Simulation summary

With r2SCAN, we obtain for the (2 1 0) surface of CuScTiSe2S2 (space group P4122) a specific surface energy of 0.6 J m-2. With r²SCAN+rVV10, we obtain for niobium molybdenum telluride (Nb3MoTe2) (space group P4mm) a ΔEf of -0.3 eV/atom. Measurements on Ag2Se (P212121) find a density of 8.216 g/cm³ (288 K) and a cohesive energy of 2.91 eV per atom (heats of formation). Calculations on Ag2Se (space group P21/c) with r2SCAN yield a density of 7.86 g/cm³, a formation energy ΔEcp relative to the most competing phases of 18 meV atom⁻¹ and an atomisation energy per atom of 2.87 eV/atom. As measured, WTe2 (Pmn21) has a Young's modulus of 149.1 GPa (monolayer). Calculations on 2H-WTe2 (space group P63/mmc) with r²SCAN+rVV10 yield an elastic shear modulus of 32 GPa and an elastic modulus (E) of 77 GPa. As measured, GaS (P63/mmc) has a smallest direct gap of 3.05 eV and a band gap of 2.5 eV. Calculations on beta-GaS (space group P63/mmc) with HSE06 yield a calculated Eg (direct) of 2.61 eV and a calculated Eg^SOC of 2.30 eV. With r2SCAN, we obtain for the (114) surface of Ba3O(O2)2 (space group I4mm) a specific surface energy of 0.6 J m-2. With r²SCAN+rVV10, we obtain for SrLaMgFeO6 (space group R3) a magnetic moment of 0.0 μB/atom. With r2SCAN, we obtain for HfW8 intermetallic (space group I4/mmm) a V/N of 16 Å3/atom. Calculations on lanthanum beryllium aluminum oxide (La3BeAlO7) (space group P63) with r2SCAN yield a density of 5.56 g/cm³, a formation energy ΔEcp relative to the most competing phases of 61 meV atom⁻¹ and an atomisation energy per atom of 6.73 eV/atom. Calculations on W4SbAs2Se8 (space group P-1) with r²SCAN+D4 yield a V/N of 23 Å3/atom. Calculations on scandium titanium oxide (ScTi8O6) (space group P2/m) with r2SCAN yield a magnetic moment of 0.0 μB/atom. With r2SCAN, we obtain for Fe5Te4 (space group I4/m) a maximum local magnetic moment of 2.93 μB, a magnetic polarization J of 0.00 T, a magnitude of the spin polarisation of the Fermi-level density of states of 0.00 % and an energy advantage of parallel spin alignment over the best alternative arrangement of -9 meV per magnetic atom. With r2SCAN, we obtain for yttrium cobalt platinum boride (Y12Co35PtB24) (space group Cmmm) a V/N of 11 Å3/atom. Calculations on thallium tungsten oxide (Tl4WO5) (space group I4) with r2SCAN yield a formation energy ΔEcp relative to the most competing phases of 4 meV atom⁻¹. With r²SCANh, we obtain for CuMg31Ti7NbN32 (space group P1) a ΔEf of -1.1 eV/atom. Calculations on Zn3GaN3 (space group R3m) with r2SCAN yield a density of 6.30 g/cm³, a formation energy ΔEcp relative to the most competing phases of 47 meV atom⁻¹, an atomisation energy per atom of 3.25 eV/atom and an electronic density of states at the Fermi level N(EF) of 0.00 per eV per atom.